Simulation summary

CaHoPd2 (Fm-3m, no. 225), +1.5% biaxial strain in the (001) plane; PET-OMat-S (machine-learned potential) (remark: not the ground state); E_strain: 3.426 meV atom⁻¹; avg. in-plane stress (+ = tension): 1.694 GPa
ZrWSn2Se4S4 (C2/m, no. 12), +1.5% biaxial strain in the (100) plane, other dimensions held; DFT-r2SCAN (remark: doubtful: the average over energy may be far from the value at the Fermi level itself, and can even change the other way); electronic density of states near the Fermi level (within about 0.4 eV): 0.387 states/eV per atom
matlockite-type SrFBr; LDA (VWN) (remark: doubtful); reciprocal of the direction-averaged inverse hole effective mass: 1.073 m_0
SnSi2 (C2/m, no. 12); revPBE; calculated band gap: 0.28 eV
SiGe7 (Pmm2, no. 25), -0.5% biaxial strain in the (001) plane; DFT (LDA); atomic volume: 21.3 Å^3/atom
hafnium titanate (Pc, no. 7), on the lattice of HfZrO4; DFT-PBE; average nearest-neighbour interatomic distance: 1.943 Å; mean Ti-site bond distance (CN = 7): 2.174 Å
LiFeS2O8 (C2/m, no. 12), -1.5% biaxial strain in the (100) plane; DFT-PBEsol; maximum site-projected spin moment: 3.797 μB; E_strain: 1.869 meV atom⁻¹; avg. in-plane stress (+ = tension): -1.689 GPa [experiment: unstrained LiFeS2O8 (P21/c): ordered moment 4.33 μB (for Fe, 1.85 K, neutron powder diffraction)]
Sn2GeSi5 (Cmm2); DFT-PBE; atomic volume: 24.4 Å^3/atom
CoAg2Al (P3m1, no. 156), at 10 GPa; SevenNet-l3i5 (machine-learned potential); atomic volume: 14.6 Å^3/atom
NbTiSe3Te (P3m1, no. 156), +1.5% biaxial strain in the (0001) plane; r²SCAN+rVV10 (remark: doubtful: the average over energy may be far from the value at the Fermi level itself, and can even change the other way); electronic density of states near the Fermi level (within about 0.2 eV): 0.835 states/eV per atom
LiZrPt2 (Fm-3m), at 6 GPa; SCAN; electronic density of states near the Fermi level (within about 0.2 eV): 0.404 states/eV per atom; avg. Fermi velocity v_F: 8.749 10⁵ m/s
Ge3Si3N8 (Imm2, no. 44); DFT-PBEsol; atomic volume: 9.1 Å^3/atom
YSc2In2N5 (Imm2, no. 44), +1% biaxial strain in the (001) plane; DFT-HSE06; calculated min. direct gap: 2.121 eV
cesium hexachlororuthenate(IV) (Fm-3m, no. 225); DFT-PBEsol; Poisson's ratio (Voigt–Reuss–Hill average): 0.281; speed of sound (longitudinal, polycrystalline): 2.386 km s⁻¹; polycrystalline transverse sound velocity: 1.317 km s⁻¹; Debye characteristic temperature from elastic data: 142.8 K
B2AsSb (P-4m2, no. 115); MACE-MPA-0 (machine-learned potential) (remark: without LO-TO splitting); highest-frequency Γ mode without LO–TO splitting: 492 cm^-1
RbNaSeO4 (P-3m1, no. 164); HSE06@PBE; calculated min. direct gap: 5.617 eV
CaMg2Sb2 (P-3m1, no. 164), -1% uniaxial strain along [11-20]; HSE06@PBE; calculated band gap: 1.45 eV
In4GaAlAs6 (Cm); DFT (LDA); atomic volume: 25.7 Å^3/atom
wurtzite aluminum nitride (P63mc, no. 186); DFT-PBEsol (remark: without LO-TO splitting); highest-frequency Γ mode without LO–TO splitting: 713 cm^-1 [experiment: AlN (F-43m): highest zone-centre phonon 646 cm⁻¹ (film, infrared spectroscopic ellipsometry)]
rock-salt YSb (Fm-3m), on the lattice of YBi; DFT (LDA); electronic density of states near the Fermi level (within about 0.2 eV): 0.146 states/eV per atom
InAs2AlN4 (P3m1); PET-OMAD-S (machine-learned potential); c11: 166.7 GPa; c12: 164.4 GPa; c13: 78.74 GPa; c33: 182.0 GPa; c44: 38.25 GPa
VFeP8 (C2/c, no. 15); DFT-PBE; maximum site-projected spin moment: 0.750 μB
Pb2Cd2SnTe5 (R3m, no. 160); PET-OMat-S (machine-learned potential); heat of formation: -0.33 eV/atom
BaFe2S4 (I4/m, no. 87), -1% uniaxial strain along [001]; AM05 (remark: doubtful: the average over energy may be far from the value at the Fermi level itself, and can even change the other way); electronic density of states near the Fermi level (within about 0.2 eV): 0.677 states/eV per atom
Sb2SSeI2 (Pmn21, no. 31), -3% biaxial strain in the (001) plane; PBE+D3(BJ); E_strain: 8.303 meV atom⁻¹; avg. in-plane stress (+ = tension): -1.512 GPa
copper indium oxide (Pna21, no. 33), at 8 GPa; PET-OMAD-S (machine-learned potential); atomic volume: 12.1 Å^3/atom [experiment: CuInO2 (R-3m) at ambient pressure: volume 13.60 Å³/atom (diffraction)]
Mo2Co (Fm-3m, no. 225), at 6 GPa; DFT (LDA); atomic volume: 14.5 Å^3/atom
C3Si2 (R3m, no. 160); HSEsol; calculated band gap: 1.08 eV
Ca2BiCl (P3m1, no. 156); PET-MAD-S 1.6 (machine-learned potential); G_Hill: 4.84 GPa; polycrystalline Young's modulus (Hill): 13.65 GPa; c11: 36.97 GPa; c12: 16.48 GPa; c13: 19.60 GPa; c33: 44.89 GPa
RuCo2Pt3Ni2 (P4mm); DFT-PBEsol; electronic density of states near the Fermi level (within about 0.2 eV): 1.218 states/eV per atom; electron spin polarization in an energy window around E_F: -34.94 %; maximum site-projected spin moment: 1.844 μB
Fe3CoNi8 (P2/m, no. 10), +3% biaxial strain in the (010) plane, other dimensions held; DFT-PBE; net magnetic moment μ: 1.27 μB per atom
SnSi3C2Ge2 (P3m1, no. 156); DFT-PBE; atomic volume: 16.3 Å^3/atom